{"compound": "ZnSiTeO6", "space_group": "P4_2nm", "method": "r2SCAN meta-GGA", "theoretical density [g/cm^3]": 5.97, "E_hull (compound itself excluded from the hull) [meV atom⁻¹]": 102, "cohesive energy (E_coh) [eV/atom]": 4.57}
{"compound": "MgP2", "space_group": "P41212", "method": "r2SCAN meta-GGA", "lightest principal electron mass [mₑ]": 0.84, "effective electron mass m_n* in the direction of largest mass [mₑ]": 1.09, "electron effective mass for density of states calculations [mₑ]": 1.44, "energy separation to the next conduction band at the CBM [eV]": 0.10, "minimum CB to CB+1 separation ΔE_min around the CBM [eV]": 0.03, "energy separation between the CBM and the opposite-spin conduction band edge [eV]": 0.00}
{"compound": "Lu2HfSnS6", "space_group": "R3", "method": "HSE06 hybrid DFT", "theoretical minimum direct energy gap [eV]": 2.30}
{"compound": "Hf3NiPt2", "space_group": "C2/c", "method": "r2SCAN meta-GGA", "mean atomic volume [A^3/atom]": 18}
{"compound": "Ag5CrF8", "space_group": "P2_1/c", "method": "r2SCAN meta-GGA", "elastic shear modulus [GPa]": 7, "Young modulus [GPa]": 20}
{"compound": "TiCoGa5", "space_group": "P4/mmm", "system": "(1 0 2) surface, spin-paired calculation", "method": "r2SCAN+rVV10", "work function Φ [eV]": 4.5}
{"compound": "Ag3Al5S9", "space_group": "Cc", "method": "r2SCAN+rVV10", "B_0 [GPa]": 55}
{"compound": "La2PtGe", "space_group": "P21/m", "system": "(11-2) surface", "method": "r2SCAN meta-GGA", "E_surf [J m⁻²]": 0.8}
{"compound": "ZnIr2S4", "space_group": "Fd-3m", "system": "(1 0 0) surface", "method": "r2SCAN meta-GGA", "E_surf [J m⁻²]": 1.1}
{"compound": "Ta2NbAu2", "space_group": "I4/mmm", "method": "r2SCAN meta-GGA", "theoretical density [g/cm^3]": 16.03, "E_hull (compound itself excluded from the hull) [meV atom⁻¹]": -1, "cohesive energy (E_coh) [eV/atom]": 6.02, "density of states at the Fermi energy [per eV per atom]": 0.63}
{"compound": "Ti21W2O48", "space_group": "Pmm2", "method": "r2SCAN meta-GGA", "E_f [eV/atom]": -3.2}
{"compound": "sillenite Bi12SiO20", "method": "r2SCAN meta-GGA", "ε_static (point-charge screening)": 42.9}
{"compound": "CsY6Au14", "space_group": "P4/mmm", "method": "r2SCAN meta-GGA", "E_f [eV/atom]": -0.8}
{"compound": "CsBaHf6N9", "space_group": "P1", "method": "r2SCAN meta-GGA", "theoretical density [g/cm^3]": 9.37, "cohesive energy (E_coh) [eV/atom]": 6.60}
{"compound": "LaMnSi", "space_group": "P4/nmm", "method": "HSE06 hybrid DFT", "maximum magnetic moment on an individual atom [μ_B]": 4.16, "μ_0M [T]": 0.00, "energy of the lowest non-ferromagnetic order relative to the ferromagnetic state [meV per magnetic atom]": -82, "experimental value": "ordered moment = 3.27 μB (for Mn, at 1.4 K, by neutron diffraction, on a polycrystal), saturation moment per atom = 0.08 μB (PbFCl type)"}
{"compound": "Na3AuRu4O12", "space_group": "R3", "method": "r2SCAN meta-GGA", "theoretical density [g/cm^3]": 5.80, "cohesive energy (E_coh) [eV/atom]": 4.48}
{"compound": "CuMg2P2N5", "space_group": "Cmc2_1", "method": "r2SCAN meta-GGA", "magnetic moment per atom [Bohr magnetons per atom]": 0.0}
{"compound": "C-type Tm2O3", "method": "HSE06 hybrid DFT", "mean atomic volume [A^3/atom]": 14, "experimental value": "volume = 14.43 Å³/atom (diffraction)"}
{"compound": "Ta10S21", "space_group": "Pmma", "method": "r2SCAN+rVV10", "theoretical density [g/cm^3]": 6.76, "E_hull (compound itself excluded from the hull) [meV atom⁻¹]": 25, "cohesive energy (E_coh) [eV/atom]": 5.93, "density of states at the Fermi energy [per eV per atom]": 0.31}
{"compound": "NiGaF7", "space_group": "P2_1/c", "method": "r2SCAN+rVV10", "magnetic moment per atom [Bohr magnetons per atom]": 0.0}
{"compound": "TiRuTe", "space_group": "F-43m", "system": "(1 1 0) surface", "method": "r2SCAN meta-GGA", "E_ad (intact CH4, r2SCAN) [eV]": -0.23}
{"compound": "Ba2AgBi", "space_group": "Fm-3m", "method": "HSE06 with spin-orbit coupling", "theoretical VBM–CBM gap [eV]": 0.2}
{"compound": "Ba2SrMgTa2O9", "space_group": "P3m1", "system": "(10-10) surface", "method": "r2SCAN meta-GGA", "E_surf [J m⁻²]": 1.3}
{"compound": "ZrW2N4", "space_group": "Pbcn", "method": "HSE06 hybrid DFT", "theoretical VBM–CBM gap [eV]": 1.2}